GGA-PBE predicts that RuIr2NbO8 (Cmm2) (-0.8% uniaxial strain along [001]) has a magnetic moment per atom of 0.04 μ_B/atom.

As measured, unstrained NiFe (alloy, Fm-3m) has a saturation moment per atom of 1.64 μB (magnetic induction). LDA gives NiFe (C2/m) (+1.5% biaxial strain in the (100) plane) a magnetic moment per atom of 1.63 μ_B/atom.

WC gives GdCoNi4 (Cmmm) a magnetic moment per atom of 1.61 μ_B/atom.

PBE+U predicts that orthorhombic Ni2Ta2O7 (Ima2, No. 46) has a magnetic moment per atom of 0.00 μ_B/atom.

vdW-DF-C09 predicts that orthorhombic FeCoF4 (Cmmm, No. 65) (-2.4% axial strain along [010] at fixed cross-section) has a magnetic moment per atom of 0.25 μ_B/atom.

LDA gives Ba2FeTaO6 (P4/mmm) (+3% shear strain between [001] and [110]) a magnetic moment per atom of 0.32 μ_B/atom.

GGA-PBE gives BaSrCrBiS6 (F-43m) a magnetic moment per atom of 0.19 μ_B/atom.

PBE+D3 gives rhombohedral CuZnSn2O6 (R3, No. 146) (pressure: 8 GPa) a magnetic moment per atom of 0.10 μ_B/atom.

LDA gives monoclinic MnZn2O3 (Cm, No. 8) a magnetic moment per atom of 0.00 μ_B/atom.

GGA-PBEsol predicts that VGe3 (Pm-3n) (-1.5% uniaxial strain along [111]) has a magnetic moment per atom of 0.38 μ_B/atom.

r²SCAN predicts that rhombohedral Ta4OsFe2Ir (R-3m, No. 166) (-1.2% axial strain in the [0001] direction) has a magnetic moment per atom of 0.51 μ_B/atom.

HSE06 gives cubic Mo4AlS8 (F-43m, No. 216) (pressure: 1.5 GPa) a magnetic moment per atom of 0.08 μ_B/atom.

GGA-PBEsol predicts that cubic RhNiAuZn (F-43m, No. 216) has a magnetic moment per atom of 0.16 μ_B/atom.

GGA-PBEsol predicts that rhombohedral Mn2CoNiP2 (R3m, No. 160) (pressure: 6 GPa) has a magnetic moment per atom of 1.17 μ_B/atom.

LDA gives an ultrathin sheet of MnPS3 (in the unit cell of MnPSe3) a magnetic moment per atom of 0.99 μ_B/atom.

In the lab, VBO3 (R-3c) shows a saturation moment per atom of 0.362 μB (single crystal, static magnetisation). WC gives calcite-type VBO3 (ferromagnetic (0001) sheets with alternating magnetization) a magnetic moment per atom of 0.00 μ_B/atom.

GGA-PBEsol predicts that rhombohedral Ag2Ni3SbO8 (R-3m, No. 166) (pressure: 8 GPa) has a magnetic moment per atom of 0.21 μ_B/atom.

mBJ predicts that tetragonal LiFeF4 (I41/amd, No. 141) (pressure: 5 GPa) (remark: not the ground state) has a magnetic moment per atom of 0.83 μ_B/atom.

r²SCAN gives tetragonal RuFe2Pd (P4/mmm, No. 123) (pressure: 6 GPa) (remark: doubtful) a magnetic moment per atom of 0.00 μ_B/atom.

r²SCAN gives Cr4GeO8 (C2/m) a magnetic moment per atom of 0.92 μ_B/atom.

r²SCAN gives tetragonal Ba2MnHgS4 (P4/mmm, No. 123) a magnetic moment per atom of 0.55 μ_B/atom.

LDA gives Hf3V2Se8Te2 (P3m1) (+1.5% uniaxial strain along [1-100]) a magnetic moment per atom of 0.15 μ_B/atom.

r²SCAN gives tetragonal NaMn2BiO4 (P4/nmm, No. 129) a magnetic moment per atom of 0.00 μ_B/atom.

GGA-PBE gives orthorhombic CaTaCo5Ni5 (Cmm2, No. 35) a magnetic moment per atom of 0.64 μ_B/atom.